Simulation summary

At the Stillinger-Weber (force field) level, zinc-blende CdTe [F-43m] (+0.5% biaxial strain in the (001) plane) shows a strain energy Es of 0.330 meV atom⁻¹ and a half-trace of the in-plane stress tensor (compression negative) of 0.310 GPa.
According to DFT-PBEsol, Na [Im-3m] (+4.5% shear strain between [110] and [001]) has a resistivity ρ at 300 K of 4 uOhm cm. Experimentally, unstrained Na (bcc, Im-3m) has a resistivity of 4.27 μΩ cm (273 K).
According to DFT-PBEsol, purple plague (Al2Au) has a mean atomic volume of 18 Å3/atom. In experiments on it, the volume is 18.00 Å³/atom (diffraction).
According to DFT-PBEsol, inverse perovskite InTi3C (remark: without LO-TO splitting) has a highest Γ-point phonon frequency of 662 1/cm.
At the DFT-r2SCAN level, α-ThSi2-type SrSi2 shows a DOS near EF (about ±0.2 eV) of 0.258 states/eV per atom.
According to PET-MAD-S 1.6 (machine-learned potential), zinc-blende CdS (at 2 gigapascals) has a mean atomic volume of 25 Å3/atom. Experiment gives CdS (F-43m) at ambient pressure a volume of 24.81 Å³/atom (diffraction).
According to DFT (LDA), antifluorite Li2O (at 10 gigapascals) (remark: without LO-TO splitting) has a highest Γ-point phonon frequency of 621 1/cm. Experimentally, Li2O (antifluorite, Fm-3m) at ambient pressure has a highest zone-centre phonon of 520 cm⁻¹ (powder, Raman spectroscopy).
According to DFT-r2SCAN, Ga-I (at 10 gigapascals) has a lowest optical-branch frequency at the BZ center (negative for an imaginary mode) of 84.66 1/cm.